Computed values

crystal & symmetry & system & method & calculated direct band gap [eV] & expt. \\
\hline
Sb4AsTe4Br & Cm & sheet, 2 layers & HSE06 & 0.495 & - \\
MgZnO$_2$ & Pmc2$_1$, No. 26 & (010) slab, 5.6 Å slab & HSE06@PBE & 3.804 & MgZnO2 (alloy, P63mc): band gap = 4.5 eV (film) \\